Calculated properties

Q: What does r²SCAN give for In4NSb2As (space group #8)?
A: The density is 5.955 g/cm³, the mean distance to the nearest neighbour is 2.454 Å, the lattice constant a is 14.10 Å, the lattice constant b is 4.256 Å, the lattice constant c is 7.484 Å and the β of the conventional cell is 100.6 °.

Q: What does GGA-PBEsol give for Be2CdHgS4 (space group #82)?
A: The elastic Debye temperature is 325.7 K.

Task: estimate the PET-OMat-S (machine-learned potential) result for MgLaNi2Si2 (space group #164).
Answer: lowest optical phonon at the zone centre (negative if imaginary) 90.26 cm⁻¹

Q: What does HSE06 give for Sr4Cd (space group #221)?
A: The volume is 55 Å³/atom.

Q: What does SevenNet-l3i5 (machine-learned potential) give for CdHg4S3Te2 (space group Cm)?
A: The shear modulus (Hill average) is 12.22 GPa, the Young's modulus (Hill average) is 33.34 GPa, the highest zone-centre vibration of the computed cell is 257.7 cm⁻¹, the Poisson's ratio (Hill average) is 0.365, the longitudinal speed of sound in a polycrystal is 2.885 km/s and the transverse speed of sound in a polycrystal is 1.331 km/s.

Q: What does HSE06 give for BaSrLaRuO6 (space group #146) (uniaxial strain ε = +1.5% along [11-20]) (remark: not the ground state; without LO-TO splitting)?
A: The top optical phonon is 745 cm-1.

Q: What does GGA-PBEsol give for Sr2Ca2AsS2Cl (space group #44) (remark: doubtful)?
A: The mean electron mass is 0.39 m_e.

Q: What does GAM give for B3N2P (space group #119)?
A: The volume is 8 Å³/atom.

Q: What does GGA-PBEsol give for Sn5S4Se (space group R-3m)?
A: The energy of formation is -0.5 eV/atom.

Q: What does EAM (force field) give for CoPt4Ni (space group #123) (uniaxial strain ε = +0.75% along [100]) (remark: without LO-TO splitting)?
A: The top optical phonon is 237 cm-1.

Task: estimate the LDA result for NiIn2 (space group #225) (with the lattice vectors of AuIn2).
Answer: net moment 0.0 μB/atom

Task: estimate the HSE06 result for TiAuIn2 (space group #123) (remark: without LO-TO splitting).
Answer: top optical phonon 230 cm-1

Q: What does r²SCAN give for CsKLi4LaAcAs4 (space group #8)?
A: The static permittivity is 19.

Q: What does MVS give for MgSnO3 (space group #11) ((001) biaxial strain, ε_∥ = +3%, ε_⊥ = 0)?
A: The calculated smallest direct gap is 2.688 eV.

Q: What does r²SCAN give for Mg3ZnS3Te (space group #6)?
A: The lowest optical phonon at the zone centre (negative if imaginary) is 61.49 cm⁻¹.

Q: What does LDA give for NbVW (space group #164) ([0001], [1-100] shear strain component = +5.4%)?
A: The calculated band gap is 0.0 eV.

Q: What does MACE-MPA-0 (machine-learned potential) give for Mg3Zn2Se5 (space group C2/m)?
A: The bulk modulus is 65 GPa.

Q: What does PET-OMAD-S (machine-learned potential) give for MgIrZn (space group #107)?
A: The lowest optical phonon at the zone centre (negative if imaginary) is 160.8 cm⁻¹.

Task: estimate the HSE06 result for stannite Cu2HgSnTe4.
Answer: calculated smallest direct gap 0.414 eV

Task: estimate the HSE06 result for V5Al (space group #123).
Answer: density of states within about 0.2 eV of the Fermi level 0.571 states/eV per atom

Task: estimate the GFN1-xTB (tight binding) result for InGa5As6 (space group P31m).
Answer: volume 24 Å³/atom

Q: What does LDA give for Mn3Pb (space group #99)?
A: The volume is 14 Å³/atom.

Q: What does PET-OMat-S (machine-learned potential) give for LaAg2Au2 (space group #71)?
A: The highest zone-centre vibration of the computed cell is 177.5 cm⁻¹.

Task: estimate the r2SCAN+D3(BJ) result for InAl4Sb5 (space group I-4m2) (remark: without LO-TO splitting).
Answer: top optical phonon 340 cm-1

Q: What does GGA-PBEsol give for Mg4SSe3 (space group #221) (uniaxial strain ε = +0.8% along [110]) (remark: without LO-TO splitting)?
A: The top optical phonon is 245 cm-1.

Task: estimate the LDA result for BaK2SnS2Se2 (space group #5) (remark: doubtful: it includes the strain energy of another functional's geometry).
Answer: energy of formation -1.2 eV/atom

Task: estimate the GGA-PBEsol result for Mg2Cd2HgTe5 (space group #160) (P = 1.5 GPa).
Answer: calculated band gap 0.6 eV

Task: estimate the r²SCAN result for Ti2AlC (space group #166).
Answer: resistivity from phonons at 300 K (in the basal plane) 10.64 μΩ cm, resistivity from phonons at 300 K (along c) 51.18 μΩ cm, electron-phonon coupling constant λ 0.190 and electrons' mean free path at 300 K 12.88 nm
Experiment gives Ti2AlC (P63/mmc) a resistivity of 39 μΩ cm (300 K) and a resistivity of 23 μΩ cm (300 K).

Q: What does PET-MAD-S 1.6+D3(BJ) (machine-learned potential) give for SiC (space group #65) (P = 3 GPa) (remark: without LO-TO splitting)?
A: The top optical phonon is 1446 cm-1.
In the lab, SiC (3C (zinc blende), F-43m) at ambient pressure shows a highest zone-centre phonon of 797.5 cm⁻¹ (292 K, FTIR reflectance).

Task: estimate the GGA-PBEsol result for Ba4Pt (space group Pm-3m).
Answer: phonon-limited resistivity at 300 K 33 μΩ cm

Q: What does GGA-PBEsol give for Pd3Pt3GeSi2 (space group #174)?
A: The elastic constant C33 is 229.1 GPa, the elastic constant C44 is 93.61 GPa, the Poisson's ratio (Hill average) is 0.376, the longitudinal speed of sound in a polycrystal is 4.693 km/s, the transverse speed of sound in a polycrystal is 2.091 km/s and the elastic Debye temperature is 288.4 K.

Q: What does r2SCAN+D3(BJ) give for Li2SrPbSb2 (space group #164)?
A: The volume is 26 Å³/atom.